1. Mg6AuZn (I4/mmm): LDA (VWN) density of states within about 0.2 eV of the Fermi level 0.376 states/eV per atom
2. Ti5Ir3 (P4/mmm): HSE06 hybrid DFT density of states within about 0.2 eV of the Fermi level 0.281 states/eV per atom
3. LaFeSi3 (I4mm): WC density of states within about 0.2 eV of the Fermi level 0.452 states/eV per atom
4. Fe2CuAl3 (P4/mmm): DFT (PBEsol) density of states within about 0.2 eV of the Fermi level 0.790 states/eV per atom, spin polarisation near the Fermi level -26.01 %, shear modulus (Hill average) 93.79 GPa, Young's modulus (Hill average) 237.7 GPa, elastic constant C11 246.6 GPa, elastic constant C12 145.5 GPa
5. Ru3Mo3Al2 (R32): r2SCAN meta-GGA density of states within about 0.2 eV of the Fermi level 0.738 states/eV per atom
6. Ba2RuZnN (P4/mmm): HISS+SOC density of states within about 0.2 eV of the Fermi level 0.490 states/eV per atom
7. Zn2AgGa (P4/mmm): r2SCAN meta-GGA density of states within about 0.2 eV of the Fermi level 0.289 states/eV per atom, Drude plasma energy (mean over directions) 9.843 eV, Drude plasma energy (in the basal plane) 10.17 eV, Drude plasma energy (along c) 9.151 eV, resistivity times mean free path, ρλ (mean over directions) 7.492 10⁻¹⁶ Ω m², resistivity times mean free path, ρλ (in the basal plane) 6.915 10⁻¹⁶ Ω m²
8. L12 MnPt3, under biaxial strain of +0.8% in the (110) plane: PBEsol+SOC density of states within about 0.2 eV of the Fermi level 0.865 states/eV per atom, largest spin moment on one atom 3.716 μB, largest orbital moment on one atom, in size 0.017 μB [lab value: unstrained MnPt3 (Cu3Au type, Pm-3m): ordered moment = 3.6 μB (for Mn, 77 K, neutron diffraction and magnetization)]
9. Ta3Mo5 (Fmmm), on the lattice of W3Mo5: HSEsol density of states within about 0.2 eV of the Fermi level 0.365 states/eV per atom
10. HfAlC2 (P4/mmm): HISS+SOC density of states within about 0.2 eV of the Fermi level 0.490 states/eV per atom, mean Fermi velocity 5.001 10⁵ m/s
11. TiGeSi (Fdd2): r2SCAN meta-GGA density of states within about 0.2 eV of the Fermi level 0.341 states/eV per atom, Drude plasma energy (mean over directions) 5.144 eV, resistivity times mean free path, ρλ (mean over directions) 13.16 10⁻¹⁶ Ω m²
12. Pd3Cu2Ge (Cmmm), uniaxially strained by -1% along [010]: SOGGA density of states within about 0.2 eV of the Fermi level 0.260 states/eV per atom, energy relative to the unstrained cell 0.506 meV/atom, uniaxial stress, positive in tension -1.260 GPa
13. Ru2AuGa4 (I4/mmm): r2SCAN+SOC density of states within about 0.2 eV of the Fermi level 0.474 states/eV per atom
14. SrLaNi4 (F-43m): DFT (PBEsol) density of states within about 0.2 eV of the Fermi level 0.773 states/eV per atom, shear modulus (Hill average) 32.56 GPa, Young's modulus (Hill average) 88.36 GPa, elastic constant C11 136.8 GPa, elastic constant C12 86.08 GPa, elastic constant C44 38.48 GPa
15. SrPdAu4 (F-43m): HSE06 hybrid DFT density of states within about 0.2 eV of the Fermi level 0.167 states/eV per atom
16. Y2Co2Cu (Immm), fixed Y2Ir2Cu cell: HSE06 hybrid DFT density of states within about 0.2 eV of the Fermi level 0.515 states/eV per atom, spin polarisation near the Fermi level -32.41 %, largest spin moment on one atom 1.838 μB
17. SrPtGa (P-6m2): HSE06 hybrid DFT density of states within about 0.2 eV of the Fermi level 0.443 states/eV per atom, mean Fermi velocity 6.639 10⁵ m/s
18. LiAgZn2 (Fm-3m): r2SCAN meta-GGA density of states within about 0.2 eV of the Fermi level 0.246 states/eV per atom, mean Fermi velocity 13.10 10⁵ m/s, Drude plasma energy (mean over directions) 8.758 eV, resistivity times mean free path, ρλ (mean over directions) 8.599 10⁻¹⁶ Ω m²
19. BaMoN2 (P4/nmm), on the lattice of BaSnN2: r2SCAN meta-GGA density of states within about 0.2 eV of the Fermi level 0.991 states/eV per atom
20. Ti2Ru2C3 (C2/m): optB86b-vdW density of states within about 0.2 eV of the Fermi level 0.633 states/eV per atom
21. TiNb2Mo5 (I4/mmm): AM05 density of states within about 0.2 eV of the Fermi level 0.738 states/eV per atom
22. RhCu2In (I-4m2), fixed RhZn2In cell: SCAN density of states within about 0.2 eV of the Fermi level 0.470 states/eV per atom, mean Fermi velocity 5.951 10⁵ m/s
23. Cr2Se3 (R-3c): DFT-LDA density of states within about 0.2 eV of the Fermi level 0.142 states/eV per atom, spin polarisation near the Fermi level 84.03 %, largest spin moment on one atom 2.925 μB [lab value: Cr2Se3 (R-3): ordered moment = 2.6 μB (for Cr, 6.5 K, quoted from the magnetic structure study of Adachi et al.)]
24. ScCu2Zn (Fm-3m): r2SCAN+D3(BJ)-ATM+SOC density of states within about 0.2 eV of the Fermi level 0.557 states/eV per atom, mean Fermi velocity 5.263 10⁵ m/s
25. Sc3CuGa2AlGe2 (Amm2): DFT (PBEsol) density of states within about 0.2 eV of the Fermi level 0.467 states/eV per atom, shear modulus (Hill average) 55.42 GPa, Young's modulus (Hill average) 139.9 GPa, Poisson's ratio (Hill average) 0.262, longitudinal speed of sound in a polycrystal 5.537 km/s, transverse speed of sound in a polycrystal 3.144 km/s
26. Ag5Cu3 (P4/mmm): r2SCAN+D4 density of states within about 0.2 eV of the Fermi level 0.263 states/eV per atom
27. Y3PtAl3Sn2 (P-62m): MS2 density of states within about 0.2 eV of the Fermi level 0.485 states/eV per atom
28. Mo2Si (I4/mcm): optB86b-vdW density of states within about 0.2 eV of the Fermi level 0.784 states/eV per atom
29. PtAu (Pm-3m): BEEF-vdW density of states within about 0.2 eV of the Fermi level 0.873 states/eV per atom, mean Fermi velocity 4.212 10⁵ m/s
30. NbPd2P2 (P-3m1): DFT (PBEsol) density of states within about 0.2 eV of the Fermi level 0.545 states/eV per atom, shear modulus (Hill average) 52.95 GPa, Young's modulus (Hill average) 144.7 GPa, elastic constant C11 249.8 GPa, elastic constant C12 136.9 GPa, elastic constant C13 154.2 GPa
31. Ta3W2V (P4/mmm): DFT-LDA density of states within about 0.2 eV of the Fermi level 1.071 states/eV per atom
32. LuNi2Si2 (I4/mmm), +1% uniaxial strain along [100]: HSE03+SOC density of states within about 0.2 eV of the Fermi level 0.425 states/eV per atom, energy relative to the unstrained cell 0.778 meV/atom, uniaxial stress, positive in tension 1.870 GPa